Calculated properties

A neutral molybdenum antisite on the vanadium site (Mo_V) in V3Mo4 [R-3, #148] (28-atom cell, Mo-rich) was studied in DFT-PBEsol, where its defect formation energy equals -0.2 eV.
The (100) surface plane of SrScSn [P4/nmm, #129] (7.2 Å film) was studied in DFT (LDA), where its computed bandgap equals 0.0 eV.
Within hybrid DFT (HSE06), substitutional silicon on the selenium site (Si_Se) (site 1 of 2) in Sc2Se3 [Fddd, #70] (1 in 24) is found to have a computed largest spacing between adjacent energy levels near the Fermi level of 0.881 eV, a computed E_LUMO − E_HOMO of 0.881 eV, a net magnetic moment of the simulation cell (spin only) of 2 μ_B and a largest single-site spin moment (m_max) of 0.410 μ_B. Measurements on undoped Sc2Se3 (Fddd) find a band gap of 2.13 eV.
Within DFT-PBEsol, substitutional tin on the indium site (Sn_In) (site 2 of 3) in Ba2Zn3In4Ga [C222, #21] (1 in 12) is found to have a cell parameter a of 6.555 Å, a b-axis lattice constant of 6.587 Å, a unit cell dimension c of 11.43 Å, an average distance from the impurity site to the 4 nearest atoms of 2.802 Å and a relative variation of the volume per atom of 0.022 %.
Ag2Cu3NiSn2 [Pm, #6] was studied in SOGGA, where its D(E) averaged from about 0.4 eV below to about 0.4 eV above E_F equals 0.376 states/eV per atom.
Cs2MgZnAg2S4 [C222] was studied in DFT (r2SCAN), where its computed bandgap equals 2.7 eV.
A (001) film of CaPd2Sn (about 11 Å thick (on the ordered crystal's own axes)) was studied in DFT-PBEsol, where its D(E) averaged from about 0.2 eV below to about 0.2 eV above E_F equals 0.393 states/eV per atom.
Within DFT (r2SCAN), a neutral titanium antisite on the molybdenum site (Ti_Mo) in Ti3MoAl2 [P-3m1, #164] (54-atom cell) is found to have a maximum atomic displacement in the host lattice of 0.030 Å.
Within DFT-PBEsol, neutral interstitial antimony (Sb_i) in InGa7PSb7 [Cm, #8] (32-atom cell, from the pure elements) (remark: doubtful: it relaxed to a cell whose proportions differ from the given one's by over 8%) is found to have a defect formation energy of 2.4 eV.
Within BEEF-vdW, substitutional gallium on the molybdenum site (Ga_Mo) in beta-MoB2 (1 in 8) is found to have an energy of substitution of 3.3 eV.
Within r²SCAN+D3(BJ)-ATM, the (100) surface plane of IrSbAs [P21/c, #14] (11.6 Å film) is found to have a surface energy γ of 1.4 J/m^2.
Within hybrid DFT (HSE06), the (010) surface plane of In2Ga3P4As [Cm, #8] (4.0 Å film) is found to have a computed minimum direct band gap of 2.615 eV.
Within hybrid DFT (HSE06), RbCdInBr6 [P312, #149] is found to have a formation energy from the elements of -1.3 eV atom⁻¹.
Within DFT (r2SCAN), LaPdZnGa2 [I-4m2] is found to have a formation energy from the elements of -0.7 eV atom⁻¹.
The (101) surface plane of TaRu5Si4 [P4/mmm, #123] (11.4 Å film) was studied in r²SCAN+rVV10+SOC, where its D(E) averaged from about 0.2 eV below to about 0.2 eV above E_F equals 0.388 states/eV per atom.
The (100) surface plane of TiNb5 [Cmmm, #65] (4.6 Å film) was studied in r²SCAN+SOC (remark: doubtful: it includes the strain energy of another functional's geometry), where its surface energy γ equals 2.2 J/m^2.
Substitutional selenium on the oxygen site (Se_O) in Li2CuO2 [C2/m, #12] (1 in 12) was studied in DFT (r2SCAN), where its cell parameter a equals 6.490 Å, its b-axis lattice constant equals 2.898 Å, its unit cell dimension c equals 5.385 Å, its average distance from the impurity site to the 6 nearest atoms equals 2.295 Å and its relative variation of the volume per atom equals 8.106 %.
Within r²SCAN+D3(BJ), a neutral selenium-site vacancy (V_Se) (site 5 of 5) in TiPt3S3Se5 [Cm, #8] (24-atom cell) is found to have an average outward displacement of the defect's nearest neighbors of 0.015 Å and a maximum atomic displacement in the host lattice of 0.054 Å.
Within HSE06+D3(BJ), Mg substituting for In in InAt3 [C2/m] (1 in 8) is found to have a computed largest spacing between adjacent energy levels near the Fermi level of 1.374 eV and a computed E_LUMO − E_HOMO of 0.000 eV.
Within vdW-DF3-opt1, La5ZnPb3 [P63/mcm, #193] is found to have an atomic volume of 31 Å³ per atom.
Sr2CoReO6 [P21/c, #14] was studied in CHGNet 0.3.0 (machine-learned potential) (remark: not the ground state), where its atomic volume equals 13 Å³ per atom. Experiment gives Sr2CoReO6 (I4/m) a volume of 12.30 Å³/atom (diffraction).
A neutral copper antisite on the rhodium site (Cu_Rh) (4-fold site) in Sc2Rh5CuB2 [P4/mbm, #127] (40-atom cell) was studied in DFT (r2SCAN), where its average outward displacement of the defect's nearest neighbors equals -0.011 Å and its maximum atomic displacement in the host lattice equals 0.081 Å.
Within MACE-MPA-0 (machine-learned potential), a neutral lanthanum-site vacancy (V_La) (next to 2 Bi, 1 Co, 4 La and 3 Sn) in La4CoSnBi [P21/m, #11] (28-atom cell, from the pure elements) is found to have a defect formation energy of 2.6 eV.
In8N4P2SbAs [P1, #1] was studied in DFT (r2SCAN), where its average distance between Sb and its 4 nearest neighbours equals 2.708 Å.